DFT results

1. chalcopyrite CuGaSe2 [I-42d]: r2SCAN+D3 bulk modulus 73 GPa [experimental value: bulk modulus 71 GPa (chalcopyrite)]
2. BiTaO4 [#52]: PBE lattice constant a 5.739 Å, lattice constant b 11.917 Å, lattice constant c 5.041 Å [experimental value: a = 5.638, b = 11.773, c = 4.961 Å (diffraction, on the paper's own axes)]
3. CoGa3 [P42/mnm]: vdW-DF2 volume 17.9 Å³/atom [experimental value: volume 15.60 Å³/atom (diffraction)]
4. CsOH [#36]: vdW-DF-cx lattice constant a 4.306 Å, lattice constant b 11.268 Å, lattice constant c 4.407 Å
5. hexagonal Na3Sb, using the r2SCAN-rVV10 relaxed structure: G₀W₀@r2SCAN calculated band gap 1.56 eV [experimental value: band gap 1.1 eV (hexagonal, Na3As type, n-type)]
6. Rb2CO3 [P21/c]: r2SCAN0 calculated least direct gap 6.35 eV
7. LuCd4O(BO3)3 [Cm]: BLYP formation energy -2.10 eV/atom
8. rock-salt KH: r2SCAN+rVV10 formation energy -0.31 eV/atom [experimental value: formation enthalpy -57.9 kJ/mol (NaCl type, 298 K)]
9. δ-TiN: SCAN elastic constant C33 634 GPa, elastic constant C44 178 GPa, elastic constant C66 178 GPa [experimental value: C44 170 GPa (cubic)]
10. ordered Ba0.5Sr0.5TiO3 [#225]: vdW-DF-cx volume 12.2 Å³/atom
11. C15 Laves phase CeIr2: OFR2 volume 17.9 Å³/atom
12. LuAu2 [#139]: PBEsol lattice constant a 3.616 Å, lattice constant c 8.843 Å [experimental value: a = 3.623, c = 8.875 Å (MoSi2 type)]
13. β1-Ni3Si: r2SCAN+D4 isotropic shear modulus 121 GPa, isotropic Young's modulus 312 GPa, isotropic Poisson's ratio 0.290, elastic constant C11 359 GPa, elastic constant C12 193 GPa, elastic constant C13 193 GPa [experimental value: Young's modulus 139.3 GPa]
14. BeAlSiO4(OH) [P21/c]: revPBE (remark: of the electrons alone, at long wavelengths) refractive index 1.69, birefringence 0.0182 [experimental value: refractive index 1.655 (euclase, single crystal, at 589 nm, single value), size of the birefringence 0.02 (euclase, at 589 nm, natural mineral)]
15. Na2Ti2As2O [#139]: AM05 spin moment of Ti 0.00 μB
16. TlTaS3 [#62], with r2SCAN cell and atomic positions: r2SCANh calculated band gap 1.19 eV [experimental value: band gap 0.78 eV (chain structure of edge-sharing double octahedra, powder, optical measurement)]